- Bi2O2Se in I4/mmm, -2.4% uniaxial strain along [001]: PBE+D3(BJ) (remark: without LO-TO splitting) ω_max(Γ) 433 cm^-1
- YB6 in No. 221: r²SCAN (remark: without LO-TO splitting) ω_max(Γ) 1348 cm^-1
- CdI2-type MgI2: PBE+D3(BJ) (remark: without LO-TO splitting) ω_max(Γ) 267 cm^-1
- α-Ta2C, (0001) in-plane biaxial strain of -2%: SevenNet-0 (machine-learned potential) (remark: without LO-TO splitting) ω_max(Γ) 561 cm^-1
- SnSi9 in No. 82: r²SCAN (remark: without LO-TO splitting) ω_max(Γ) 504 cm^-1
- hexagonal InN, (11-20) in-plane biaxial strain of -0.75%: GFN1-xTB (tight binding) (remark: without LO-TO splitting) ω_max(Γ) 436 cm^-1; vs measured: InN (F-43m): highest zone-centre phonon = 457 cm⁻¹ (film, Raman scattering)
- AuHf2 in No. 139, (001) in-plane biaxial strain of +1.5%: revPBE (remark: without LO-TO splitting) ω_max(Γ) 164 cm^-1
- Hf2Si4CGe5 in No. 156: PET-OMat-S (machine-learned potential) (remark: without LO-TO splitting) ω_max(Γ) 570 cm^-1
- BiLiCs2Br6 in No. 123, cell parameters taken from Cs2LiBiI6: PET-OMat-S (machine-learned potential) (remark: without LO-TO splitting) ω_max(Γ) 168 cm^-1
- AlInNa2 in No. 216: PBEsol (remark: without LO-TO splitting) ω_max(Γ) 203 cm^-1
- GeSi3O8 in No. 65, (001) in-plane biaxial strain of +1%, no out-of-plane cell relaxation: PBEsol (remark: without LO-TO splitting) ω_max(Γ) 874 cm^-1
- B2 RuAl in Pm-3m, +1.6% uniaxial strain along [001]: revPBE (remark: without LO-TO splitting) ω_max(Γ) 304 cm^-1
- ZnMg4Sb in No. 166: PET-OMAD-S (machine-learned potential) (remark: without LO-TO splitting) ω_max(Γ) 253 cm^-1
- Ta3HfC4 in No. 221: PBE (remark: without LO-TO splitting) ω_max(Γ) 657 cm^-1
- BiSn2ScO6 in No. 44: SevenNet-0 (machine-learned potential) (remark: without LO-TO splitting) ω_max(Γ) 663 cm^-1
- L12 Co3Pd: EAM (force field) (remark: without LO-TO splitting) ω_max(Γ) 277 cm^-1
- AlGaCu2O4 in No. 164, (0001) in-plane biaxial strain of +2.4%: PBEsol (remark: without LO-TO splitting) ω_max(Γ) 764 cm^-1
- fluorite-type CoSi2 in No. 225, (001) in-plane biaxial strain of -1.2%: CHGNet 0.3.0 (machine-learned potential) (remark: without LO-TO splitting) ω_max(Γ) 291 cm^-1
- HgTe in No. 154, (0001) in-plane biaxial strain of +0.75%: PBEsol (remark: without LO-TO splitting) ω_max(Γ) 166 cm^-1; vs measured: HgTe (zinc blende, F-43m): highest zone-centre phonon = 116 cm⁻¹ (film, 1.5 K, resonant Raman scattering)
- Al2NiCo in No. 31: PET-OMat-S (machine-learned potential) (remark: without LO-TO splitting) ω_max(Γ) 379 cm^-1
- GaNO4 in No. 82: SevenNet-l3i5+D3(BJ) (machine-learned potential) (remark: without LO-TO splitting) ω_max(Γ) 875 cm^-1
- Sn2SeTe in No. 166: PBE (remark: without LO-TO splitting) ω_max(Γ) 125 cm^-1
- Zn3Mg2Se5 in No. 160: MACE-MPA-0 (machine-learned potential) (remark: without LO-TO splitting) ω_max(Γ) 315 cm^-1
- TaNbC2 in No. 123, cell parameters taken from VTaC2: r²SCAN (remark: without LO-TO splitting) ω_max(Γ) 694 cm^-1
- β-Si3N4 in No. 176, (11-20) in-plane biaxial strain of +2.25%, no out-of-plane cell relaxation: PBEsol (remark: without LO-TO splitting) ω_max(Γ) 986 cm^-1; vs measured: unstrained Si3N4 (beta, P63/m): highest zone-centre phonon = 1045 cm⁻¹ (ceramic, 300 K, micro-Raman)
- SnAgLi2 in No. 216: PBE (remark: without LO-TO splitting) ω_max(Γ) 322 cm^-1
- cubic ScN: r²SCAN (remark: without LO-TO splitting) ω_max(Γ) 306 cm^-1; vs measured: ScN (Fm-3m): highest zone-centre phonon = 340.7 cm⁻¹ (film, spectroscopic ellipsometry)
- Li3As in No. 225: LDA (remark: without LO-TO splitting) ω_max(Γ) 394 cm^-1
- quartz-type GeO2, at a pressure of 4.5 GPa: rigid-ion Morse (force field) (remark: without LO-TO splitting) ω_max(Γ) 1031 cm^-1; vs measured: GeO2 (P3121) at ambient pressure: highest zone-centre phonon = 960 cm⁻¹ (Raman)
- SnGe2TiO8 in No. 35: PET-MAD-S 1.6 (machine-learned potential) (remark: without LO-TO splitting) ω_max(Γ) 812 cm^-1
- PtCrTi2 in No. 225: PET-OMat-S (machine-learned potential) (remark: without LO-TO splitting) ω_max(Γ) 268 cm^-1
- Ba2CuSe3 in P-6: PET-OMat-S (machine-learned potential) (remark: without LO-TO splitting) ω_max(Γ) 239 cm^-1